HSE03 gives monoclinic sodium nickel oxide a largest atomic spin magnetic moment of 0.883 μ_B. Measurements on it find an ordered moment of 1 μB (monoclinic Jahn-Teller distorted layered structure, powder, for Ni, neutron diffraction). PBE predicts that the (11-20) surface of CuPt-ordered AlGaAs2 (R3m) (10.2 Å film) has a specific surface energy of 0.65 J m-2. r²SCAN predicts that a neutral missing N atom (VN) (next to 3 Al and 3 Ga) in Al2GaN3 (P-3m1, trigonal) (24-atom cell) (remark: doubtful) has a total magnetic moment per cell of 0.125 μ_B and a largest atomic spin magnetic moment of 0.013 μ_B. PBE gives a film with its surfaces parallel to the (10-10) planes of PtTe (about 7 Å thick, with S for the outermost Te) a work function of 5.62 eV. PET-OMAD-S (machine-learned potential) predicts that wurtzite cadmium selenide(11-20) surface (8.6 Å film) has a specific surface energy of 0.30 J m-2. PBE predicts that Ti-site Pb (PbTi) in AlTiO3 (R-3, rhombohedral) (1 in 8) has an energy of substitution of 5.38 eV. PBEsol+SOC gives N-site P (PN) in TaTiCN (R3m, rhombohedral) (25% P) a density of states within about 0.4 eV of the Fermi energy of 0.331 states/eV per atom. HSE06@PBE predicts that ordered Ge0.5Si0.5O2(001) surface (P21, monoclinic) (7.0 Å film) has an ionisation energy of 9.50 eV. optB88-vdW predicts that MnP-type nickel germanide (remark: doubtful: it includes the strain energy of another functional's geometry) has a formation energy per atom of -0.18 eV per atom. PBE+D4 gives a sheet of Ga6Se3Te2S (remark: doubtful) an ionisation energy of 5.78 eV. HSE06+D3(BJ) predicts that the (11-20) surface of InGaAl2P4 (R3m) (7.9 Å film) has a calculated smallest direct gap of 2.368 eV. r²SCAN predicts that Ni-site Zn (ZnNi) in Cu6NiPt (P4/mmm, tetragonal) (1 in 4) has a density of states within about 0.4 eV of the Fermi energy of 0.378 states/eV per atom.